When B2 SnTe (under an applied pressure of 8 GPa) is calculated with HSE06 hybrid DFT, the atomic volume is 25.1 Å3/atom. Measurements on SnTe (Fm-3m) at ambient pressure find a volume of 31.45 Å³/atom (diffraction).